First-principles data

## AlN (F-43m), +2% biaxial strain in the (111) plane
DFT-PBE results
atomic volume: 11 Å³ per atom
observed: unstrained AlN (P63mc): volume 10.43 Å³/atom (diffraction)

## strontianite (SrCO$_3$) (Pnma)
DFT-PBEsol results
atomic volume: 13 Å³ per atom
observed: volume 12.84 Å³/atom (diffraction)

## NiPdPt$_2$Si$_4$ (Pm)
SevenNet-0 (machine-learned potential) results
atomic volume: 15 Å³ per atom

## wurtzite InP, under 0.5 GPa
PET-MAD-S 1.6 (machine-learned potential) results
atomic volume: 26 Å³ per atom
observed: InP (F-43m) at ambient pressure: volume 25.03 Å³/atom (diffraction)

## Pb$_2$TiS$_6$ (P$\bar{3}$m1)
PBE+D3(BJ) results
atomic volume: 22 Å³ per atom

## Ca3Pb (Pm-3m), +1.6% uniaxial strain along [001]
DFT-PBE results
atomic volume: 33 Å³ per atom

## SnMgCSe (R3m), [11$\bar{2}$0] axis strained uniaxially by -0.8%
RPBE results
atomic volume: 23 Å³ per atom

## tetragonal NdFeSn$_{4}$ (I4/mcm, tetragonal)
DFT-PBE results
atomic volume: 25 Å³ per atom

## PbZrO3 (Pm-3m)
DFT (LDA) results
remark: doubtful
atomic volume: 14 Å³ per atom
observed: PbZrO3 (Pbam): volume 14.27 Å³/atom (100 K, diffraction)

## CrNbW$_2$N$_4$ (P3m1), +1% biaxial strain parallel to (0001)
CHGNet 0.3.0 (machine-learned potential) results
atomic volume: 10 Å³ per atom

## rock-salt TaC (Fm$\bar{3}$m)
DFT-PBEsol results
atomic volume: 11 Å³ per atom
observed: volume 11.04 Å³/atom (diffraction)

## In$_3$Na (Pm$\bar{3}$m)
DFT-PBEsol results
atomic volume: 25 Å³ per atom